Calculated properties

aluminum sulfide Al2S3 [R3] / DFT (PBEsol) (remark: doubtful) / electron band mass 0.45 m_0
KHAs2O6 [P21/c], biaxially strained by +1.2% in the (100) plane / HSE06@PBE / calculated Eg^dir 4.528 eV
intermetallic LiDyPd4 [F-43m], biaxially strained by -1.5% in the (001) plane / DFT (PBEsol) (remark: doubtful: the cells may be in different spin or electronic states, so their differences needn't come from the stated change) / strain component in the direction normal to (001) 1.474 %
intermetallic Fe2Ni5 [C2/m], biaxially strained by +4.5% in the (001) plane / DFT (PBE) / net magnetic moment μ 1.24 μB/atom
intermetallic MgHfHg6 [P-6m2] / DFT (r2SCAN) / atomic volume 21.5 Å³/atom
SnMg2SiN4 [C2], at p = 16 GPa / HSE06@PBE / calculated Eg^dir 4.085 eV
B1 InN / WC (remark: doubtful) / DOS within ~0.2 eV of EF 0.021 states/eV per atom
hafnium tin oxide HfSnO4 [Cmmm], at p = 2.5 GPa / PET-OMat-S (machine-learned potential) / atomic volume 12.5 Å³/atom
ordered MoSe0.75S1.25 [Cm], biaxially strained by -3.6% in the (100) plane / GFN1-xTB (tight binding) (remark: doubtful: it relaxed to a cell whose proportions differ from the given one's by over 8%) / atomic volume 17.6 Å³/atom
FeCo3 [P4/mmm], -1% biaxial strain in the (100) plane / AM05 / net magnetic moment μ 1.87 μB/atom
osbornite (TiN), +3% biaxial strain parallel to (110), zero out-of-plane strain / MEAM (force field) (remark: without LO-TO splitting) / highest phonon wavenumber at q = 0 (without LO–TO splitting) 514 cm-1
In6Te2Se3S [Cm] / PBE+D3(BJ) / atomic volume 31.1 Å³/atom
bütschliite CaK2C2O6, biaxially strained by -1% in the (0001) plane / DFT (LDA) / atomic volume 12.8 Å³/atom [experiment: unstrained CaK2C2O6 (R-3m): volume = 13.83 Å³/atom (diffraction)]
ScInGa2O6 [R3], +0.75% biaxial strain in the (0001) plane / SevenNet-0+D3(BJ) (machine-learned potential) / ΔE vs. the undeformed cell 1.298 meV per atom / average in-plane normal stress (+ tensile, − compressive) 2.493 GPa
Co6VPO12 [P1] / PBE+U / atomic volume 10.2 Å³/atom
α-quartz SiO2 / DFT (PBEsol) / atomic volume 12.9 Å³/atom [experiment: volume = 12.57 Å³/atom (diffraction)]
Mg3ZnO4 [Pm-3m] / DFT (PBE) / E − E(R3m) -65.15 meV per atom
hafnium zirconium titanium oxide Hf2ZrTiO8 [I-42m] / rSCAN (remark: doubtful: it includes the strain energy of another functional's geometry) / ΔEf -3.66 eV atom⁻¹
hafnium platinum germanide HfPtGe [F-43m], using the TiPtGe cell parameters / DFT (PBEsol) / average nearest-neighbor distance ⟨dNN⟩ 2.561 Å / average Hf-site bond length (4 nearest neighbors) 2.561 Å
ordered Sc0.5In0.5N [R-3m], biaxially strained by +1.5% in the (0001) plane / DFT (PBEsol) / lowest ω_opt(Γ) (< 0 if imaginary) 127.6 cm-1
PbSiGe2 [P-4m2], uniaxially strained by +1% along [110], zero transverse strain / DFT (PBEsol) (remark: doubtful) / DOS within ~0.2 eV of EF 0.100 states/eV per atom
intermetallic AgAu2Sn [Pmm2], under uniaxial strain of +3.6% in the [010] direction / DFT (r2SCAN) / atomic volume 19.1 Å³/atom
potassium lanthanum hafnium oxide KLaHfO4 [P4/nmm] / DFT (r2SCAN) / elastic tensor component C33 130.4 GPa / elastic tensor component C44 37.13 GPa / ν_VRH 0.301 / aggregate compressional wave velocity VP 4.973 km/s / isotropic aggregate VS 2.655 km/s / elastic Debye temperature θD 352.5 K
ZrHfSi2O8 [P2] / DFT (r2SCAN) / atomic volume 11.1 Å³/atom